4H-SiC (P63mc), +3% biaxial strain in the (0001) plane; PBEsol (remark: without LO-TO splitting); highest phonon wavenumber at q = 0 (without LO–TO splitting) 879 cm⁻¹ [experimental value: unstrained SiC (3-layer polytype, F-43m): highest zone-centre phonon 795 cm⁻¹ (Raman)]
Na2PdF6 (Fm-3m); PBEsol (remark: without LO-TO splitting); highest phonon wavenumber at q = 0 (without LO–TO splitting) 620 cm⁻¹
ordered In0.5Ga0.5P0.5As0.5 (P3m1); PET-OMat-S (machine-learned potential) (remark: without LO-TO splitting); highest phonon wavenumber at q = 0 (without LO–TO splitting) 321 cm⁻¹
SbBiSe2Te (R3m); LDA (remark: without LO-TO splitting); highest phonon wavenumber at q = 0 (without LO–TO splitting) 182 cm⁻¹ [experimental value: highest zone-centre phonon 186.6 cm⁻¹ (5 K, polarised Raman scattering)]
Sc2GaN3 (P-3m1), biaxially strained by -1% in the (0001) plane; PBEsol (remark: without LO-TO splitting); highest phonon wavenumber at q = 0 (without LO–TO splitting) 663 cm⁻¹
ordered InTe0.5Se0.5, 2D sheet; r2SCAN (remark: without LO-TO splitting); highest phonon wavenumber at q = 0 (without LO–TO splitting) 213 cm⁻¹
Mg2AsI (R3m); LDA (remark: doubtful; without LO-TO splitting); highest phonon wavenumber at q = 0 (without LO–TO splitting) 352 cm⁻¹
mercury(II) telluride (P3221); PBE (remark: without LO-TO splitting); highest phonon wavenumber at q = 0 (without LO–TO splitting) 168 cm⁻¹ [experimental value: HgTe (zinc blende, F-43m): highest zone-centre phonon 116 cm⁻¹ (film, 1.5 K, resonant Raman scattering)]
ordered ScAl0.5Ga0.5Sb2 (P3m1); MACE-MPA-0 (machine-learned potential) (remark: without LO-TO splitting); highest phonon wavenumber at q = 0 (without LO–TO splitting) 258 cm⁻¹
ordered Ga0.5Al0.5P (P3m1); PET-OMat-S (machine-learned potential) (remark: without LO-TO splitting); highest phonon wavenumber at q = 0 (without LO–TO splitting) 426 cm⁻¹
half-Heusler ScNiBi; SevenNet-0 (machine-learned potential) (remark: without LO-TO splitting); highest phonon wavenumber at q = 0 (without LO–TO splitting) 183 cm⁻¹
InAlN2 (R-3m), -0.5% biaxial strain in the (0001) plane; PBEsol (remark: without LO-TO splitting); highest phonon wavenumber at q = 0 (without LO–TO splitting) 613 cm⁻¹
rhombohedral potassium hexafluoroarsenate(V); PBE (remark: without LO-TO splitting); highest phonon wavenumber at q = 0 (without LO–TO splitting) 641 cm⁻¹ [experimental value: highest zone-centre phonon 703 cm⁻¹ (powder, infrared absorption)]
ε-molybdic anhydride; r²SCAN+rVV10 (remark: without LO-TO splitting); highest phonon wavenumber at q = 0 (without LO–TO splitting) 1048 cm⁻¹ [experimental value: MoO3 (α, orthorhombic, Pnma): highest zone-centre phonon 995 cm⁻¹ (powder, Raman-active modes only, Raman scattering)]
B1 scandium(III) nitride, biaxially strained by +3% in the (001) plane; PBEsol (remark: without LO-TO splitting); highest phonon wavenumber at q = 0 (without LO–TO splitting) 359 cm⁻¹ [experimental value: ScN (Fm-3m): highest zone-centre phonon 340.7 cm⁻¹ (film, spectroscopic ellipsometry)]
Ba6SnSiO10 (I-42m); rigid-ion Morse (force field) (remark: without LO-TO splitting); highest phonon wavenumber at q = 0 (without LO–TO splitting) 847 cm⁻¹
MoRu (P-6m2), -1.2% biaxial strain in the (0001) plane; MACE-MPA-0 (machine-learned potential) (remark: without LO-TO splitting); highest phonon wavenumber at q = 0 (without LO–TO splitting) 122 cm⁻¹
Ru2CoNi (P2/m); PET-OMat-S (machine-learned potential) (remark: without LO-TO splitting); highest phonon wavenumber at q = 0 (without LO–TO splitting) 269 cm⁻¹
ordered Si0.5Ge0.5 (R-3m), biaxially strained by +2% in the (0001) plane; MS2 (remark: without LO-TO splitting); highest phonon wavenumber at q = 0 (without LO–TO splitting) 482 cm⁻¹ [experimental value: Si0.5Ge0.5 (diamond-type random alloy, Fd-3m): highest zone-centre phonon 490 cm⁻¹ (film, 300 K, Raman scattering)]
Ti3InN (Pm-3m), +2.25% uniaxial strain along [110]; SevenNet-0+D3(BJ) (machine-learned potential) (remark: without LO-TO splitting); highest phonon wavenumber at q = 0 (without LO–TO splitting) 343 cm⁻¹
TaNbO5 (Pm), biaxially strained by -1.2% in the (001) plane; PBEsol (remark: without LO-TO splitting); highest phonon wavenumber at q = 0 (without LO–TO splitting) 835 cm⁻¹
Cd2SnMgO4 (P4mm); PBE (remark: without LO-TO splitting); highest phonon wavenumber at q = 0 (without LO–TO splitting) 586 cm⁻¹
hcp aluminium; LDA (remark: without LO-TO splitting); highest phonon wavenumber at q = 0 (without LO–TO splitting) 315 cm⁻¹
ordered In0.5Al0.5Sb (R3m), under 8 GPa pressure; PBEsol (remark: without LO-TO splitting); highest phonon wavenumber at q = 0 (without LO–TO splitting) 351 cm⁻¹